Computed values

* Ti6Sn7O26 [P21/c]: r2SCAN formation enthalpy -2.53 eV per atom
* Hf2 O16 Ta2 Zn1 Zr3 [P21, No. 4]: r2SCAN cell volume per atom 10.8 Å3/atom
* Dy5 S7 [C2/m, No. 12]: r²SCAN+rVV10 (remark: 4f moments left out) total magnetic moment per atom 0.00 μB/atom
* Br1 In1 Mo1 Te2 [Pca21, No. 29]: r²SCAN+rVV10 with independent particles and HSE06's gap, where absorption reaches 1 per μm photon energy at which the absorption coefficient reaches 1 μm⁻¹ 1.55 eV
* half-Heusler TiCoSb [F-43m]: Boltzmann equation in r²SCAN fraction of the phonon thermal conductivity carried by interband tunneling at 300 K (r2SCAN BTE) 0.00 %, ratio of maximum to minimum directional lattice thermal conductivity at 300 K from the Boltzmann transport equation with the r2SCAN functional 1.00, lattice thermal conductivity along the least conductive direction at 300 K (BTE, r2SCAN) 24.97 W/m·K, mean fractional phonon linewidth at T = 300 K from r²SCAN Boltzmann transport calculations 0.40 %, average κ_L (r2SCAN, 300 K) 24.97 W/m·K [measured: thermal conductivity 25 W/(m K) (300 K)]
* filled Re3B-type V3PN, spin-orbit: if heavy: phonons alone in r²SCAN, at 300 K ρ_ph(300 K) from r2SCAN with any SOC correction 65.34 μΩ cm, electronic mean free path ℓ at T = 300 K from r²SCAN, with any spin–orbit coupling correction included 2.0 nm
* Ge2 O6 V1 [P42/mnm, No. 136]: r²SCAN+U density 5.69 g/cm³, formation energy ΔE_cp relative to the most competing phases -5 meV atom⁻¹
* In1 P1 S3 Zn3 [R3m, No. 160]: r²SCAN+rVV10 total magnetic moment per atom 0.00 μB/atom
* Mg4 Y1 Zr4 [I4/mmm, No. 139], spin-orbit: if heavy: anisotropic Eliashberg theory in r²SCAN anisotropic Migdal–Eliashberg critical temperature T_c (r²SCAN, SOC-corrected where applicable) 3.9 K
* 2H-LiTaSe2 [P63/mmc, No. 194]: HSE06 calculated energy gap 1.14 eV
* Ga1 O1 Ti3 [Cmcm, No. 63]: r2SCAN 300 K resistivity of 8-nm-wide square nanowires from r2SCAN, corrected for spin-orbit interaction where applicable 31.9 μΩ cm, electron Drude lifetime τ_D at T = 300 K from r2SCAN, with spin–orbit correction if any 8.4 fs, electron-phonon resistivity at 77 K in the Ziman approximation 5.90 μΩ cm, r2SCAN plasma energy including any spin-orbit correction 3.26 eV, d ln ρ_e-ph/dT at T = 300 K (r2SCAN, SOC-corrected where applicable) 0.396 % per K, resistivity along the most resistive direction divided by that along the least resistive (r²SCAN, any spin-orbit correction included) 5.35
* Mg1 Ni1 O12 Sc6 [R-3, No. 148]: r2SCAN bulk modulus B 176 GPa